Simulation summary

PtAl₇ in Fm3̄m / r²SCAN (remark: doubtful) / electronic density of states near the Fermi level (within about 0.2 eV) 0.409 states/eV per atom
Ba2IrH5 in I4mm / SOGGA / elastic stiffness constant C13 25.70 GPa / elastic stiffness constant C33 73.81 GPa / elastic stiffness constant C44 15.38 GPa / VRH Poisson's ratio 0.299 / vL (polycrystal) 3.180 km/s / transverse wave speed cT in a polycrystalline solid 1.703 km/s
NbMoSe₃Te in P3m1 / rSCAN (remark: doubtful: a missing or small moment may come from starting with too little spin, or none) / electronic density of states near the Fermi level (within about 0.2 eV) 0.541 states/eV per atom / largest single-site spin moment (m_max) 0.000 μB
KAlSeTe in I212121 / GGA-PBEsol / direction-averaged hole mass mh (harmonic mean) 0.565 m_0 / shear modulus (VRH average) 7.77 GPa / aggregate Young's modulus Y (VRH) 20.94 GPa / VRH Poisson's ratio 0.347 / vL (polycrystal) 3.053 km/s
Heusler YAu2In in Fm-3m / WC / lowest optical phonon frequency at Γ (imaginary shown as negative) 75.17 cm⁻¹
Sr2SnO2Se2 in C2/m / GGA-PBEsol / direction-averaged hole mass mh (harmonic mean) 0.831 m_0 / shear modulus (VRH average) 27.36 GPa / aggregate Young's modulus Y (VRH) 70.57 GPa / highest zone-center phonon frequency of the computed cell 559.9 cm⁻¹ / VRH Poisson's ratio 0.289 / vL (polycrystal) 4.117 km/s
Li₃Sb in Fm3̄m, shear strain of +3.6% between the [110] and [001] directions / r2SCAN+D3(BJ) / energy relative to the unstrained structure 3.817 meV atom⁻¹ / shear component of the stress tensor 2.007 GPa
MgCd2SSe2 in P3m1 / GGA-PBEsol / lowest optical phonon frequency at Γ (imaginary shown as negative) 55.59 cm⁻¹
ScPt₃Al₂ in P4/mmm, constrained to the ScIr₃Al₂ lattice / r²SCAN / product of resistivity and electron mean free path along the c direction 17.71 10⁻¹⁶ Ω m²
CsScCdCl₆ in P312 / GGA-PBEsol (remark: doubtful) / electron band mass 1.53 m_0
ZrZn₂Si in P4/mmm / r2SCAN+D3(BJ)-ATM / resistivity–mean free path product in the basal plane 13.02 10⁻¹⁶ Ω m² / product of resistivity and electron mean free path along the c direction 17.03 10⁻¹⁶ Ω m²
Ca3Pd2Au in P4/mmm / GGA-PBEsol / incompressibility 61 GPa
rhombohedral WS₂ / rev-vdW-DF2 (remark: without LO-TO splitting) / highest phonon wavenumber at q = 0 (without LO–TO splitting) 425 cm⁻¹; vs measured: WS2 (P63/mmc): highest zone-centre phonon 438.3 cm⁻¹ (powder, 300 K, infrared reflectance)
Sr₂ZrPbO₆ in Pm / HSE / volume 19.0 Å^3/atom
RbGaPH in P6₃mc / GGA-PBEsol / volume 21.0 Å^3/atom
Bi2TlO4F in C2/m / r²SCAN (remark: without LO-TO splitting) / highest phonon wavenumber at q = 0 (without LO–TO splitting) 480 cm⁻¹
Rb2AcBiS4 in P2/m / MACE-MPA-0 (machine-learned potential) / lowest optical phonon frequency at Γ (imaginary shown as negative) -44.53 cm⁻¹
ordered Sn₀.₀₆₂₅Ge₀.₇₅Si₀.₁₈₇₅ in P3m1, (0001) in-plane biaxial strain of +1.5% / GGA-PBEsol / energy relative to the unstrained structure 5.318 meV atom⁻¹ / mean biaxial stress (tension positive) 2.397 GPa
Ba₂LiAuAs₂ in P6̄m2, (101̄0) in-plane biaxial strain of +2% / r²SCAN / theoretical band gap 0.00 eV
Rb₄HClBr₂ in P2/m, -1% uniaxial strain parallel to [001] / r²SCAN (remark: without LO-TO splitting) / highest phonon wavenumber at q = 0 (without LO–TO splitting) 463 cm⁻¹
3R-NbSe₂, (0001) in-plane biaxial strain of +1% / rVV10 (remark: without LO-TO splitting) / highest phonon wavenumber at q = 0 (without LO–TO splitting) 261 cm⁻¹
SnPbGe2 in P3m1 / HSE / volume 30.2 Å^3/atom
Na2LaBiSe4 in P2/m / r2SCAN+D4 / direction-averaged optical dielectric constant 6.887 / mean long-wavelength refractive index 2.624
NaLi₂Tl₂Br₅ in Cm / r²SCAN / Na–neighbour distance averaged over the 5 closest atoms 2.900 Å / Li–neighbour distance averaged over the 5 closest atoms 2.805 Å
Cs₂MgPbTe₄ in I4̄2m / PET-OMat-S (machine-learned potential) / volume 42.0 Å^3/atom
ordered In₀.₄Al₀.₆As in I4̄m2 / HSE (remark: without LO-TO splitting) / highest phonon wavenumber at q = 0 (without LO–TO splitting) 378 cm⁻¹
Ti₂WB₂ in P4/mbm / r²SCAN / ρ(300 K) 12.2 uOhm cm
TaBiO₅ in C2/c / GGA-PBEsol (remark: doubtful) / static relative permittivity 9.9
Sc3InAl2N6 in Pmmm / PET-MAD-S 1.6 (machine-learned potential) / volume 10.6 Å^3/atom
FeIr7 in Fm-3m / HSE (remark: not the ground state; without LO-TO splitting) / highest phonon wavenumber at q = 0 (without LO–TO splitting) 216 cm⁻¹
Rb2SrPb2Se4 in C2/m / LDA (remark: doubtful: it includes the strain energy of another functional's geometry) / formation energy from the elements -1.03 eV per atom
Nb₂W₂C₃ in Imm2 / GGA-PBEsol (remark: without LO-TO splitting) / highest phonon wavenumber at q = 0 (without LO–TO splitting) 734 cm⁻¹